1. bismuth antimonate (BiSbO4) (Cmmm, #65): rev-vdW-DF2 average electron effective mass 0.37 m0
2. AlBaGe (P-6m2, #187), under biaxial strain of +0.75% in the (0001) plane: DFT-PBE (remark: without LO-TO splitting) top zone-centre optical mode 317 cm-1
3. InBi2N3 (I4/mmm, #139): LAK (remark: doubtful: the gap is so narrow that the bands may be crossed or inverted) calculated minimum vertical band gap 0.430 eV
4. diamond-cubic germanium (Fd-3m, #227): DFT-PBEsol VRH shear modulus G 47.89 GPa, polycrystalline Young's modulus (Hill) 116.3 GPa, stiffness matrix element C11 115.0 GPa, stiffness matrix element C12 44.22 GPa, stiffness matrix element C44 58.65 GPa, Hill-averaged Poisson ratio 0.214 [measured: shear modulus = 52 GPa (300 K), Young's modulus = 133 GPa (single crystal, 298 K, whisker, along its axis), C11 = 129 GPa (diamond), C12 = 48.3 GPa (diamond, 300 K), C44 = 67.1 GPa (at room temperature, by ultrasonic waves, on a single crystal), Poisson's ratio = 0.27 (diamond, 300 K)]
5. K2FCl (P4/mmm, #123): DFT (LDA) average volume per atom 23.6 Å³/atom
6. AlIn3Fe6Pr (R-3c, #167): DFT-PBE average volume per atom 18.6 Å³/atom
7. rock-salt SnSe (Fm-3m): rev-vdW-DF2 maximum zone-centre vibrational frequency of the computational cell 82.05 cm-1
8. 10H-SiC (P3m1), -2.4% uniaxial strain along [0001]: DFT-PBEsol energy relative to the unstrained structure 10.75 meV per atom, σ (uniaxial, tension positive) -13.22 GPa
9. VHfSe4 (P-3m1, #164): PBE+D3(BJ) cell parameter a 3.557 Å, lattice parameter c 23.57 Å, density 7.013 g/cm³, average nearest-neighbor distance 2.580 Å, minimum first-shell distance around Hf 2.637 Å, longest center-to-vertex distance in the Hf coordination polyhedron 2.638 Å
10. fcc nickel, FM ordering: DFT (LDA) net spin moment 0.60 μB per atom [measured: Ni (Fm-3m): saturation moment per atom = 0.6 μB (bulk value)]
11. TiHfO2S2 (Cmmm, #65), at p = 16 GPa: DFT-PBEsol average volume per atom 13.9 Å³/atom
12. ordered InP0.5As0.5 (P-4m2, #115), under biaxial strain of +2.4% in the (001) plane: revTPSS energy relative to the unstrained structure 6.066 meV per atom, avg. in-plane stress (+ = tension) 1.628 GPa
13. ordered InP0.2As0.8 (R3m, #160): PBE+D4 lowest zone-center optical phonon frequency (negative if imaginary) 27.96 cm-1
14. Sr3Hf2SnO9 (P4/mmm), at 2.5 GPa: DFT-r2SCAN average volume per atom 13.5 Å³/atom
15. hcp tantalum: revPBE (remark: doubtful: it includes the strain energy of another functional's geometry) energy relative to the body-centred cubic (bcc) structure 276.7 meV per atom
16. FeMnLi2O4 (I-4m2, #119), uniaxially strained by +1% along [110]: DFT-PBE net spin moment 1.01 μB per atom